WS8Cl6 (P-1): calculated and measured properties

Volume
- measured: 25.84 Å³/atom (diffraction)
- calculated, r2SCAN+rVV10: 25.12 Å³/atom